DFT results

moissanite-6H (SiC), started as P63mc; PBEsol+D3(BJ); ΔE relative to the ZB phase -1.17 meV per atom
cubic V$_{6}$GaSi (Pm$\bar{3}$), -4.5% biaxial strain in the (001) plane, other dimensions held; PBEsol; mean NN distance 2.283 Å; shortest Si–neighbor distance in the first coordination shell 2.508 Å; maximum first-shell Si–neighbour separation r$_{max}$ 2.570 Å
monoclinic NbS$_{2}$Cl$_{2}$ (C2/m), -3.6% uniaxial strain along [001], other dimensions held; HSE06@PBE; calculated min. direct gap 2.220 eV
hexagonal Zr$_{2}$NCl (P$\bar{6}$m2), +1.2% biaxial strain in the (0001) plane; RPBE; density of electronic states g(E) within roughly 0.2 eV on either side of the Fermi level 0.404 states/eV per atom; mean Fermi speed 3.747 10⁵ m/s
orthorhombic Co$_{3}$NiSi$_{8}$ (Pmmm), +3% uniaxial strain along [001], other dimensions held; PBE; calculated bandgap energy 0.00 eV
monoclinic K$_{2}$MgFeF$_{6}$ (C2/m); r²SCAN+rVV10; enthalpy of formation -3.10 eV/atom
tetragonal CoNiAl$_{2}$ (P4/mmm), +2.4% biaxial strain in the (100) plane, other dimensions held; EAM (force field); lowest zone-center optical phonon frequency (negative if imaginary) 154.0 cm^-1
tetragonal RuCo$_{2}$Ni (P4/mmm); optB88-vdW; density of electronic states g(E) within roughly 0.2 eV on either side of the Fermi level 1.463 states/eV per atom; mean Fermi speed 2.765 10⁵ m/s; DOS spin polarization near E$_{F}$ 3.34 %; largest atomic spin magnetic moment 1.268 μB
hexagonal Li$_{6}$CSe (P$\bar{6}$m2); PBEsol (remark: doubtful); cell length a 4.047 Å; length of lattice vector c 7.329 Å; mean NN distance 2.177 Å; maximum first-shell Li–neighbour separation r$_{max}$ 2.564 Å
hexagonal NbRuB (P$\bar{6}$2m), -1.5% uniaxial strain along [11-20]; PW91; density of electronic states g(E) within roughly 0.2 eV on either side of the Fermi level 0.636 states/eV per atom
CsCl-type GdZn, at 4 GPa; PBE; cell length a 3.530 Å; ρ 8.401 g/cm^3; mean NN distance 3.057 Å; average of the 8 shortest interatomic distances from the Zn site 3.057 Å; vs experiment: GdZn (CsCl type, Pm-3m) at ambient pressure: a = 3.6 Å (powder, 302 K, X-ray diffraction), density = 7.923 g/cm³ (powder, 302 K, X-ray diffraction)
hexagonal Zr$_{6}$FeTe$_{2}$ (P$\bar{6}$2m), +3% biaxial strain in the (0001) plane; MS2; density of electronic states g(E) within roughly 0.2 eV on either side of the Fermi level 0.690 states/eV per atom
tetragonal IrNiSi$_{2}$ (P4mm); PBEsol (remark: without LO-TO splitting); highest Γ-point phonon frequency 410 cm^-1
W2Mo2SSe7 (Cm), -1.5% biaxial strain in the (100) plane; PBE+D3(BJ); hole effective mass m$_{h}$* harmonically averaged over directions 0.994 m₀; E$_{strain}$ 6.625 meV per atom; average in-plane stress (tensile positive) -3.721 GPa
rhombohedral BP (R3m); rev-vdW-DF2; K$_{0}$ 69 GPa; vs experiment: BP (F-43m): bulk modulus = 169 GPa
rhombohedral YAlO$_{3}$ (R$\bar{3}$c); PBE; V/N 10.4 Å³/atom; vs experiment: YAlO3 (P63/mmc): volume = 12.34 Å³/atom (diffraction)